Simulation summary

r2SCAN gives Cu3Zn4Al [No. 12] an average volume per atom of 12.9 Å³/atom.
r2SCAN predicts that TiTaInC [No. 164] has a 5p orbital population per In atom (occupied states) of 2.3, a centre of gravity of the occupied In 5p states with respect to the Fermi energy of -3.36 eV, a 2p orbital population per C atom (occupied states) of 3.3 and a centre of gravity of the occupied C 2p states with respect to the Fermi energy of -4.39 eV.
r2SCAN+rVV10 predicts that C14H14Cu2I2N4 [No. 15] has a bulk modulus B of 14 GPa.
r2SCAN gives TaMo4 [No. 139] a nearest-neighbour spacing d(Mo–Mo) of 2.71 angstrom and a minimum Ta–Mo interatomic distance of 2.79 angstrom.
HSE06 predicts that SrAgSbTe3 [No. 11] has a computed band gap of 1.11 eV.
r2SCAN predicts that Ti2FeGa3 [No. 194] has a 4p orbital population per Ga atom (occupied states) of 2.5 and a centre of gravity of the occupied Ga 4p states with respect to the Fermi energy of -3.90 eV.
When Pb(OH)I (Pnma) is measured, the volume is 21.56 Å³/atom (diffraction). r2SCAN gives Pb(OH)I [No. 62] an average volume per atom of 22.1 Å³/atom.
r2SCAN predicts that Cr3GaC2 [No. 194] has an imaginary part of the dielectric constant due to interband transitions at 0.5 eV of 66, an imaginary part of the dielectric constant due to interband transitions at 0.75 eV of 47, an imaginary part of the dielectric constant due to interband transitions at 1 eV of 30, an imaginary part of the dielectric constant due to interband transitions at 1.25 eV of 28, an imaginary part of the dielectric constant due to interband transitions at 1.5 eV of 21 and an imaginary part of the dielectric constant due to interband transitions at 2 eV of 16.